CeMnSi2 (Cmcm): calculated and measured properties

### Net moment
| source | value | notes |
|---|---|---|
| r²SCAN | 0 μB/atom | calculated |
| expt. | 0.5 μB/atom | extrapolated to infinite field, at 4.2 K, by magnetic measurements, on a polycrystal |

### Volume
| source | value | notes |
|---|---|---|
| r²SCAN | 18.66 Å³/atom | calculated |
| expt. | 18.06 Å³/atom | diffraction |